Simulation summary

compound	space group	system	measured	functional	remark	volume [Å³ per atom]
α-WO$_{3}$	No. 130	under an applied pressure of 4 GPa	WO3 (P4/ncc) at ambient pressure: volume 13.74 Å³/atom (diffraction)	vdW-DF-C09	-	13
MnS$_{2}$	No. 205	spin polarization neglected	-	LDA	-	13
Na2TeO3	Pma2	+0.75% uniaxial strain along [100]	unstrained Na2TeO3 (P21/c): volume 14.67 Å³/atom (diffraction)	PBEsol	-	16
Hf5S6Se4	P3m1	-	-	PET-MAD-S 1.6+D3(BJ) (machine-learned potential)	-	23
Cd$_{4}$MnSe$_{5}$	No. 160	under an applied pressure of 2 GPa	-	PBEsol	-	27
SnPt$_{2}$Se$_{6}$	No. 164	+1% uniaxial strain parallel to [0001]	-	PBE+D3(BJ)	-	22
ordered Hf$_{0.5}$Ti$_{0.5}$	No. 5	-	-	PET-OMAD-S (machine-learned potential)	-	19
ordered Mg$_{0.5}$Zn$_{0.5}$O	No. 8	-2% equibiaxial strain in (001)	-	PET-MAD-S 1.6+D3(BJ) (machine-learned potential)	-	11
ScTl$_{3}$C$_{3}$	No. 194	-	-	PBE	-	18
HfZrNb$_{2}$O$_{8}$	No. 21	-	-	SevenNet-l3i5 (machine-learned potential)	-	14
TiNbGe4	F222	-	-	PBEsol	-	16
CdHg$_{2}$ZnTe$_{4}$	No. 25	+1.2% uniaxial strain parallel to [001]	-	rev-vdW-DF2	-	35
ZrWMo$_{2}$N$_{4}$	No. 10	under an applied pressure of 3 GPa	-	MACE-MPA-0 (machine-learned potential)	-	11
Sr$_{2}$HfZrO$_{6}$	No. 38	-	-	PBE	-	14
MoSTe	No. 160	-	-	rev-vdW-DF2	-	22
Ba$_{3}$ZrTi$_{2}$O$_{9}$	No. 164	-	-	r2SCAN	-	13
Li$_{5}$Nb$_{4}$O$_{8}$	No. 216	-	-	PBE	doubtful: the cells may differ in a second way, such as a distortion that only some of them made, so their differences needn't come from the stated change	10
CrCoAs2	Pmc21	-	-	PBEsol	-	14
ZrCl$_{3}$	No. 193	-	ZrCl3 (C2/m): volume 40.84 Å³/atom (diffraction)	PBE+D3(BJ)	-	26
BaSrHfZrO$_{6}$	No. 129	-	-	PBEsol	-	14
Ba$_{2}$SbNbTe$_{6}$	No. 164	-	-	r2SCAN	-	37
HfPtS$_{4}$	No. 10	-	-	rev-vdW-DF2	-	20
Ce$_{2}$GaSb$_{4}$As	No. 65	-	-	PBEsol	-	24
PtIr2CoSi4	Pm	-	-	SevenNet-0 (machine-learned potential)	-	14